compound; symmetry; case; functional; remark; work function [eV]; experimental value
W2MoSiGe5; C2; (001) surface, 20.2 Å film; PBEsol; -; 4.46; -
nickel monoaluminide (NiAl); #166; (11-20) slab, 8.2 Å thick layer; PBE; -; 4.29; NiAl (Pm-3m): work function = 4.8 eV (single crystal, (110) face)
CsCl-type MgLa (110) surface; -; 14.0 Å thick layer; PBE; -; 3.25; -
iron (Fe); -; (001) surface slab, thickness of about 9 Å, with substitution of the outermost Fe by Co; PBE; -; 4.56; -
TaW2 (001) surface; #69; 20.2 Å thick layer; r2SCAN; -; 4.93; -
hexagonal close-packed zinc (0001) surface; -; 7.4 Å thick layer; PBE+D3(BJ); -; 4.33; work function = 4.26 eV ((0001) face, photoelectric)
graphite (C); P63/mmc; sheet, 4 layers; r2SCAN+rVV10; doubtful; 4.36; C (graphene, P63/mmc): work function = 4.6 eV (monolayer)
FePdNi2 (100) surface; #139; 7.3 Å thick layer; PBEsol; -; 4.79; -
modified-fluorite ruthenium dioxide (110) surface; -; 6.8 Å thick layer; PBE; -; 4.85; RuO2 (P42/mnm): work function = 5 eV
CuSnO2; #99; ultrathin sheet, 2-layer; LDA+U; -; 5.50; -
GeCSi6 (010) surface; #8; 9.1 Å thick layer; PBEsol; -; 4.89; -
PdNiSi2 (100) surface; #31; 10.2 Å thick layer; PBE+rVV10L; -; 4.77; -
In2CO (11-20) surface; #160; 9.2 Å thick layer; PBE; doubtful; 4.64; -
TiSSe; #156; ultrathin sheet, 1-layer slab; revPBE; doubtful; 5.37; -
osmium dioxide (OsO2); #136; (001) slab, 9.6 Å thick layer; PBEsol; -; 4.16; -
SrPd2Ge2 (100) surface; #139; 4.4 Å thick layer; WC; -; 3.49; -
PdSe2; Pa-3; (001) surface, 6.3 Å film; PBEsol; -; 5.19; PdSe2 (puckered pentagonal layered, Pbca): work function = 4.88 eV (film, 20 layers, Kelvin probe force microscopy)
GeGa2Te4; R3m; sheet, 1 layer; r2SCAN; doubtful; 4.87; -
ordered CuSe0.5Te0.5; #25; ultrathin sheet, 2-layer; LDA; doubtful; 5.42; -
rocksalt indium nitride (110) surface; #225; 6.7 Å thick layer; LDA; -; 4.94; -
AuCuSn2; -; (10-10) surface slab, thickness of about 8 Å, with substitution of the outermost Sn by Sb; PBE+D3; -; 4.89; -
platinum diantimonide (PtSb2); #164; (11-20) slab, 5.9 Å thick layer; PBE; -; 4.75; -
Co3Pd (100) surface; #44; 7.7 Å thick layer; PBEsol; -; 4.47; -
ThCr2Si2-type BaPd2As2 (100) surface; -; 4.5 Å thick layer; r2SCAN; -; 3.39; -